Simulation summary

At the PBEsol level, Mg<sub>2</sub>In<sub>2</sub>O<sub>5</sub> in R3m (+3% uniaxial strain along [0001]) shows a static dielectric constant ε<sub>0</sub> of 15.6.

According to LDA, K<sub>4</sub>AuCl<sub>3</sub> in Pm-3m has a static dielectric constant ε<sub>0</sub> of 5.3.

According to PBEsol, Na<sub>2</sub>SrPbBr<sub>6</sub> in R3 (on the lattice of Na2SrPbCl6) has a static dielectric constant ε<sub>0</sub> of 7.5.

According to PBEsol, Sr2Nb2O7 in C2/m has a static dielectric constant ε<sub>0</sub> of 11.9. Experiment gives Sr2Nb2O7 (Cmc21) a static permittivity of 48 (at 10 kHz).

According to PBEsol, ordered In<sub>0.2</sub>Ga<sub>0.2</sub>Al<sub>0.6</sub>As in Imm2 (remark: doubtful) has a static dielectric constant ε<sub>0</sub> of 13.7.

According to PBEsol, ordered Rb<sub>0.5</sub>K<sub>0.5</sub>NaSe in P4mm has a static dielectric constant ε<sub>0</sub> of 9.0.

According to PBEsol, ordered Ga<sub>0.8</sub>Al<sub>0.2</sub>P<sub>0.8</sub>As<sub>0.2</sub> in Imm2 (+0.8% biaxial strain in the (010) plane) (remark: doubtful) has a static dielectric constant ε<sub>0</sub> of 12.8.

According to r2SCAN+D3(BJ)-ATM, B4 MgSe (+2% biaxial strain in the (0001) plane, other dimensions held) has a static dielectric constant ε<sub>0</sub> of 7.0.

According to PBEsol, Sr<sub>2</sub>BN<sub>2</sub>Cl in R-3m has a static dielectric constant ε<sub>0</sub> of 7.9.

According to PBEsol, LiNbO2 in P63/mmc (-2% uniaxial strain along [11-20]) has a static dielectric constant ε<sub>0</sub> of 14.6.

According to r2SCAN, Ba2CaMgZn2Se6 in C2/m has a static dielectric constant ε<sub>0</sub> of 13.0.

According to r2SCAN, ScNbO<sub>4</sub> in F-43m has a static dielectric constant ε<sub>0</sub> of 4.6.

At the r2SCAN level, SrCaNCl in P6<sub>3</sub>mc shows a static dielectric constant ε<sub>0</sub> of 13.1.

At the r2SCAN level, CsRbHgTe in I-4m2 shows a static dielectric constant ε<sub>0</sub> of 12.0.

At the PBEsol level, NaAlSe<sub>2</sub> in C2 (+2.4% uniaxial strain along [010], other dimensions held) shows a static dielectric constant ε<sub>0</sub> of 4.8.

According to r2SCAN, ordered MgSn<sub>0.5</sub>Ge<sub>0.5</sub>As<sub>0.5</sub>P<sub>1.5</sub> in P1 has a static dielectric constant ε<sub>0</sub> of 11.1.

According to r2SCAN+D3(BJ), 2H-AlN has a static dielectric constant ε<sub>0</sub> of 8.1. Experiment gives it a static permittivity of 9.14 (wurtzite, quoted from earlier experiment).

At the PBEsol level, ordered Sc<sub>0.25</sub>Al<sub>0.5</sub>Ga<sub>0.25</sub>N in Pmm2 shows a static dielectric constant ε<sub>0</sub> of 10.4.

According to r2SCAN, Lu<sub>3</sub>Y<sub>2</sub>GaN<sub>6</sub> in P-6m2 has a static dielectric constant ε<sub>0</sub> of 39.2.

At the r2SCAN level, ScAl<sub>2</sub>N<sub>3</sub> in Imm2 shows a static dielectric constant ε<sub>0</sub> of 10.0.

At the r2SCAN level, TeO<sub>2</sub> in Fdd2 (+1% biaxial strain in the (001) plane) shows a static dielectric constant ε<sub>0</sub> of 18.6. When unstrained TeO2 (P41212) is measured, the static permittivity is 23.4 (single crystal, 298 K).

According to r2SCAN+D4, SrMg2TeO6 in R-3 (at 5 GPa) has a static dielectric constant ε<sub>0</sub> of 10.7.

According to PBEsol, Ca3MgO4 in Cmmm (+0.8% uniaxial strain along [001]) has a static dielectric constant ε<sub>0</sub> of 19.0. Experimentally, Ca3MgO4 (alloy, Fm-3m) has a static permittivity of 10 (film, 15 nm, capacitance-voltage).

According to r2SCAN, thortveitite-type Sc<sub>2</sub>Si<sub>2</sub>O<sub>7</sub> (+1% uniaxial strain along [001]) has a static dielectric constant ε<sub>0</sub> of 9.8.

At the r2SCAN level, CsTlO<sub>2</sub> in R-3m (-0.75% biaxial strain in the (0001) plane) shows a static dielectric constant ε<sub>0</sub> of 15.9.

At the PBEsol level, LaSc<sub>2</sub>LuO<sub>6</sub> in P3m1 (on the lattice of LaY2LuO6) shows a static dielectric constant ε<sub>0</sub> of 38.0.

According to r2SCAN, Ca5MgSSe5 in Cm has a static dielectric constant ε<sub>0</sub> of 13.5.

According to PBEsol, ZnGa<sub>2</sub>SnN<sub>4</sub> in I-4 (remark: doubtful) has a static dielectric constant ε<sub>0</sub> of 12.3.

According to r2SCAN, CaWO4 in I41/a has a static dielectric constant ε<sub>0</sub> of 10.3. Measurements on it find a static permittivity of 10.7 (powder, microwave permittivity measurement).

At the PBEsol level, TiGe<sub>2</sub>O<sub>6</sub> in P-31m shows a static dielectric constant ε<sub>0</sub> of 36.6.

At the PBEsol level, PbBiVO<sub>5</sub> in P-1 (at 5 GPa) shows a static dielectric constant ε<sub>0</sub> of 34.5.

At the PBEsol level, KRbSrCd2S4 in Cm shows a static dielectric constant ε<sub>0</sub> of 11.1.